Computed values

At the hybrid DFT (HSE06) level, AlIr6Rh6Ti3 (Fmm2) shows a computed energy band gap of 0.00 eV.

According to HSE12s, ScIn3AlN5 (Imm2) has a computed energy band gap of 1.71 eV.

At the DFT (r2SCAN) level, the BaCaSb (100) surface (P4/nmm) (4.9-Å-thick slab) shows a computed energy band gap of 0.00 eV.

At the hybrid DFT (HSE06) level, CdPbSn2Te4 (Imma) shows a computed energy band gap of 0.00 eV.

At the hybrid DFT (HSE06) level, the (100) surface of Nb7Ru (I4/mmm) (6.9 Å film) shows a computed energy band gap of 0.00 eV.

At the HSE06+D3 level, a nanosheet of ordered MoS1.5Se0.5 (Pmc2_1) (4 monolayers) shows a computed energy band gap of 0.91 eV. In the lab, MoS1.5Se0.5 (alloy, P63/mmc) shows an optical gap of 1.79 eV (1 layer, photoluminescence).

At the hybrid DFT (HSE06) level, the Au4Cu4Ge (001) surface (I4/mmm) (3.8-Å-thick slab) shows a computed energy band gap of 0.00 eV.

At the rev-vdW-DF2 level, the Ba4BrSbTe2 (100) surface (I4/mmm) (6.9-Å-thick slab) shows a computed energy band gap of 1.01 eV.

According to PBEsol+DMFT, the Br4Cl2RuTl2 (110) surface (C2/m) (11.3-Å-thick slab) has a computed energy band gap of 0.00 eV.

At the hybrid DFT (HSE06) level, a thin film exposing the (100) face of CaGa2Ni2 (approximately 8 Å thick, with Li on the outermost Ca sites) shows a computed energy band gap of 0.00 eV.

According to hybrid DFT (HSE06), the (100) surface of La2ScGe2 (P4/mbm) (14.9 Å film) has a computed energy band gap of 0.00 eV.

According to HSE06+D3, γ-H4IN has a computed energy band gap of 4.80 eV.